compound & symmetry & system & measured & theory & calculated smallest direct band-gap energy Eg,dir [eV] \\
\hline
KInSe2 & C2/c & on the r2SCAN+rVV10 structure & KInSe2 (C2/c): optical gap 2.71 eV (at an unstated temperature, from a Tauc plot of absorption, on a film) & LAK & 2.38 \\
β-Ga2O3 & C2/m & - & smallest direct gap 4.76 eV (β, monoclinic) & HSE06+D3 & 4.35 \\